First-principles data

- SnTe (stannous telluride) (R-3m, #166), -0.75% biaxial strain in the (0001) plane: r²SCAN+rVV10 E(ε) − E(0) 0.928 meV atom⁻¹, ⟨σ∥⟩ (tension positive) -0.600 GPa
- GaP (Cmc21): r2SCAN meta-GGA polycrystalline shear modulus in the Voigt-Reuss-Hill approximation 58.25 GPa, E_Hill 143.2 GPa, maximum zone-centre phonon frequency ω_max of the modelled cell 375.2 1/cm, ν_VRH 0.229, vL (polycrystal) 6.332 km/s, aggregate shear-wave velocity VS 3.755 km/s; vs measured: GaP (F-43m): shear modulus = 56.5 GPa, Young's modulus = 142 GPa, Poisson's ratio = 0.31 (single crystal), longitudinal speed of sound = 6.32 km/s (298 K), transverse speed of sound = 3.75 km/s
- MgGeBi₂ (I-42d, #122): DFT (PBEsol) V/N 34.0 A^3/atom
- In₃AlN₃P (Cm, #8): PET-OMat-S (machine-learned potential) heat of formation -0.22 eV atom⁻¹
- MnCoZn4 (P4/mmm): DFT-LDA near-Fermi-level density of states (DOS, window half-width ≈ 0.2 eV) 0.568 states/eV per atom, spin polarization near the Fermi level -18.51 %, largest single-site spin moment (m_max) 2.460 Bohr magnetons
- Mg₃ZnO₄ (P-6m2, #187), +0.75% biaxial strain in the (0001) plane: r2SCAN meta-GGA V/N 11.1 A^3/atom
- TaVIr₆Al₄ (I4/mmm, #139): HSE06 hybrid DFT heat of formation -1.03 eV atom⁻¹
- BaCu₂InSn (I-4m2, #119): DFT (PBEsol) V/N 22.8 A^3/atom
- Cs₂SnHgCl₆ (R-3, #148): DFT (PBEsol) theoretical density 4.260 g/cm³, mean nearest-neighbour (NN) spacing 2.857 Å, unit-cell edge length a 7.627 Å, lattice parameter c 18.52 Å, mean Cl-site bond distance (CN = 2) 2.697 Å
- ScPt₂Sn (P4/mmm, #123): HISS+SOC computed band gap 0.00 eV
- TlCdBiCl₆ (P312, #149): DFT (PBEsol) elastic stiffness constant C13 12.96 GPa, elastic stiffness constant C33 14.94 GPa, elastic stiffness constant C44 7.11 GPa, ν_VRH 0.348, vL (polycrystal) 2.380 km/s, aggregate shear-wave velocity VS 1.149 km/s
- CdCN₂ (cadmium carbodiimide) (R-3m, #166), +1.6% biaxial strain in the (11-20) plane, other dimensions held: r2SCAN meta-GGA E(ε) − E(0) 5.213 meV atom⁻¹, ⟨σ∥⟩ (tension positive) 4.106 GPa
- Si (elemental silicon) (P2₁/m, #11), at 4 GPa: GFN1-xTB (tight binding) V/N 21.6 A^3/atom; vs measured: Si (Fd-3m) at ambient pressure: volume = 20.02 Å³/atom (298 K, diffraction)
- La₂CoNiO₆ (R-3, #148): r²SCAN+rVV10 magnetic moment 0.30 μB/atom
- AsPO2F6 (P-1): r²SCAN+D3(BJ) lowest Γ-point phonon frequency excluding acoustic modes (imaginary reported as negative) 41.56 1/cm
- Ga₅AsSb₄ (R3m, #160): PET-OMAD-S (machine-learned potential) (remark: metallic, and in good metals electrons carry most of the heat; the lattice part leaves out scattering by electrons, so may be too high) lowest Γ-point phonon frequency excluding acoustic modes (imaginary reported as negative) 31.67 1/cm, directionally averaged lattice thermal conductivity κL at room temperature 16.29 W m⁻¹ K⁻¹, lattice thermal conductivity perpendicular to the c axis at room temperature 17.17 W m⁻¹ K⁻¹, κl,avg (300 K, no isotope scattering) 16.56 W m⁻¹ K⁻¹
- SrSnAs (Cmcm, #63): PET-OMat-S (machine-learned potential) heat of formation -0.60 eV atom⁻¹
- PdIn (P6₃/mmc, #194): r2SCAN meta-GGA near-Fermi-level density of states (DOS, window half-width ≈ 0.2 eV) 0.351 states/eV per atom
- Sn₂PtS₃Se₃ (P3m1, #156), +2.4% uniaxial strain along [0001]: rVV10 V/N 24.0 A^3/atom
- MnCoPtNi (Pmmm, #47), +1.5% biaxial strain in the (001) plane: WC near-Fermi-level density of states (DOS, window half-width ≈ 0.2 eV) 1.218 states/eV per atom, average vF 2.709 10⁵ m/s, spin polarization near the Fermi level -23.76 %, largest single-site spin moment (m_max) 3.316 Bohr magnetons
- SrCO₃ (strontium carbonate) (R3m, #160): HSE06 hybrid DFT θD from elastic constants 404.9 K
- In₂Ga₃P₃Bi₂ (R3m, #160): DFT (PBEsol) lowest Γ-point phonon frequency excluding acoustic modes (imaginary reported as negative) 17.94 1/cm
- Sc4Ti4SiGe3 (I4mm): r2SCAN meta-GGA near-Fermi-level density of states (DOS, window half-width ≈ 0.4 eV) 0.782 states/eV per atom, maximum zone-centre phonon frequency ω_max of the modelled cell 324.5 1/cm, alloy formation enthalpy from the P4/nmm parent compounds ScTiSi and ScTiGe -0.113 meV atom⁻¹
- NbMoW₁₀ (P-1, #2): r2SCAN meta-GGA lowest Γ-point phonon frequency excluding acoustic modes (imaginary reported as negative) 135.4 1/cm